First-principles data

- InGaN2 [P-4m2, no. 115]: GGA-PBE a-axis length 3.375 Å, length of lattice vector c 4.833 Å
- NiSi (nickel monosilicide) [Pmmn, no. 59]: r²SCAN a-axis length 2.991 Å, b 3.251 Å, length of lattice vector c 4.662 Å; vs measured: a = 3.027 Å (powder XRD, on the paper's own axes)
- vacancy-ordered double perovskite rubidium hexachloropalladate: GGA-PBEsol a-axis length 9.812 Å, crystal density 3.446 g/cc, average nearest-neighbour interatomic distance 2.575 Å, min. internuclear distance 2.318 Å; vs measured: a = 9.87 Å (cubic)
- HfTa2NbN4 [P-6m2, no. 187], W incorporated on the Hf sublattice (WHf), sublattice concentration 1/4: GGA-PBEsol a-axis length 2.969 Å, length of lattice vector c 11.05 Å, average nearest-neighbor distance at the 6-coordinate dopant site 2.197 Å, volume change per atom -0.817 %
- CoNiF4 [Cmmm, no. 65], Fe incorporated on the Co sublattice (FeCo), sublattice concentration 1/4: GGA-PBE a-axis length 6.676 Å, b 6.710 Å, length of lattice vector c 3.158 Å, average nearest-neighbor distance at the 6-coordinate dopant site 2.043 Å, volume change per atom 0.610 %
- HfTi3N2 [Amm2, no. 38], C incorporated on the N sublattice (CN) (next to 1 Hf and 5 Ti), sublattice concentration 1/8: r²SCAN a-axis length 3.101 Å, b 7.017 Å, length of lattice vector c 7.266 Å, average nearest-neighbor distance at the 6-coordinate dopant site 2.134 Å, volume change per atom 0.739 %
- InBNP [P3m1]: GGA-PBEsol a-axis length 3.340 Å, length of lattice vector c 5.677 Å
- Sc2InAlN4 [P3m1, no. 156]: GGA-PBE a-axis length 3.464 Å, length of lattice vector c 10.68 Å, crystal density 4.305 g/cc, average nearest-neighbour interatomic distance 2.038 Å, min. internuclear distance 1.875 Å
- SnGe3Si8 [P1, no. 1]: r²SCAN a-axis length 3.931 Å, b 6.500 Å, length of lattice vector c 10.42 Å
- Au (gold) [Im-3m, no. 229], substitutional Mn impurity (MnAu), sublattice concentration 1/32: GGA-PBEsol a-axis length 3.231 Å, average nearest-neighbor distance at the 8-coordinate dopant site 2.725 Å, volume change per atom -0.997 %
- GeSi3O8 [Cmmm, no. 65]: GGA-PBE a-axis length 6.035 Å, b 6.083 Å, length of lattice vector c 5.486 Å
- cinnabar-type mercury telluride, Bi incorporated on the Te sublattice (BiTe), sublattice concentration 1/12: GGA-PBEsol a-axis length 4.513 Å, length of lattice vector c 10.19 Å, average nearest-neighbor distance at the 4-coordinate dopant site 2.916 Å, volume change per atom -0.177 %
- RuCuAl [F-43m, no. 216]: GGA-PBE a-axis length 5.679 Å
- Mg3H2Cl4 [I4/mmm]: GGA-PBEsol a-axis length 7.288 Å, length of lattice vector c 7.257 Å, crystal density 1.868 g/cc, average nearest-neighbour interatomic distance 2.132 Å, min. internuclear distance 1.814 Å
- Ge3F8 [P2_1/c, no. 14]: r2SCAN+rVV10 a-axis length 4.824 Å, b 5.026 Å, length of lattice vector c 12.55 Å, interaxial angle β in the conventional cell 111.7 degrees; vs measured: a = 4.979 Å (single crystal, 100 K, single-crystal X-ray diffraction, on the paper's own axes)
- pyrophanite (manganese titanate), In incorporated on the Ti sublattice (InTi), sublattice concentration 1/8: GGA-PBE a-axis length 5.174 Å, length of lattice vector c 14.29 Å, average nearest-neighbor distance at the 6-coordinate dopant site 2.189 Å, volume change per atom 0.992 %
- α-NaH2N: GGA-PBEsol (remark: doubtful) a-axis length 7.851 Å; vs measured: a = 8.061, b = 8.949, c = 10.456 Å (diffraction, on the paper's own axes)
- AuSn [Cmcm], As substituting for Sn, under -1.5% of biaxial strain in the (11-20) plane, 1 in 16: GGA-PBEsol a-axis length 4.412 Å, b 7.397 Å, length of lattice vector c 5.451 Å, average nearest-neighbor distance at the 6-coordinate dopant site 2.785 Å, volume change per atom -0.692 %
- In4PN3 [P-43m, no. 215], Ge incorporated on the P sublattice (GeP), sublattice concentration 1/4: r²SCAN a-axis length 5.245 Å, average nearest-neighbor distance at the 4-coordinate dopant site 2.482 Å, volume change per atom 0.946 %
- NaAgCl2 [P2/m, no. 10], Te incorporated on the Cl sublattice (TeCl) (site 3 of 4), sublattice concentration 1/12: GGA-PBE a-axis length 7.248 Å, b 3.923 Å, length of lattice vector c 10.03 Å, average nearest-neighbor distance at the 6-coordinate dopant site 2.909 Å, volume change per atom 5.142 %
- NbSi6C7 [R3m, no. 160], P incorporated on the Si sublattice (PSi) (site 5 of 6), 4.17% P substitution: r²SCAN a-axis length 3.106 Å, length of lattice vector c 54.60 Å, average nearest-neighbor distance at the 4-coordinate dopant site 1.830 Å, volume change per atom -0.286 %
- Hf3ZrN4 [Pm-3m]: GGA-PBE a-axis length 4.557 Å
- MgZn2O3 [P3m1]: GGA-PBEsol a-axis length 3.256 Å, length of lattice vector c 15.50 Å
- NiO (nickel oxide) [P4_2/mmc, no. 131]: GGA-PBEsol a-axis length 2.782 Å, length of lattice vector c 4.958 Å, crystal density 6.462 g/cc, average nearest-neighbour interatomic distance 1.863 Å, min. internuclear distance 1.863 Å; vs measured: NiO (NaCl type, Fm-3m): density 6.8 g/cm³ (pycnometry)
- HfPtSi [Pnma, no. 62]: GGA-PBE a-axis length 6.588 Å, b 3.908 Å, length of lattice vector c 7.567 Å, crystal density 13.70 g/cc, average nearest-neighbour interatomic distance 2.568 Å, min. internuclear distance 2.479 Å; vs measured: a = 6.55, b = 3.881, c = 7.505 Å (quoted from experiment, on the paper's own axes)
- TaC (tantalum carbide) [P6_3mc, no. 186], P incorporated on the Ta sublattice (PTa) (site 2 of 2), sublattice concentration 1/16: GGA-PBE a-axis length 3.396 Å, length of lattice vector c 11.01 Å, average nearest-neighbor distance at the 4-coordinate dopant site 1.790 Å, volume change per atom -2.412 %
- InGaZnO4 [R3m], Si substituting for Ga, 1 in 4: GGA-PBEsol a-axis length 3.317 Å, length of lattice vector c 25.62 Å, average nearest-neighbor distance at the 5-coordinate dopant site 1.765 Å, volume change per atom -0.355 %
- TiNbSi2 [Immm, no. 71]: GGA-PBEsol a-axis length 3.537 Å, b 4.474 Å, length of lattice vector c 7.504 Å, crystal density 5.508 g/cc, average nearest-neighbour interatomic distance 2.566 Å, min. internuclear distance 2.554 Å
- CoPdSi [P-62m]: GGA-PBEsol a-axis length 5.951 Å, length of lattice vector c 3.589 Å
- Pb4S2SeTe [P2/m, no. 10]: GGA-PBE a-axis length 7.593 Å, b 4.382 Å, length of lattice vector c 7.613 Å
- LiGaTe2 [R3m]: GGA-PBE a-axis length 4.411 Å, length of lattice vector c 21.82 Å, crystal density 4.498 g/cc, average nearest-neighbour interatomic distance 2.625 Å, min. internuclear distance 2.534 Å
- Sc2GaAlO6 [Cm]: r²SCAN a-axis length 11.79 Å, b 3.055 Å, length of lattice vector c 6.364 Å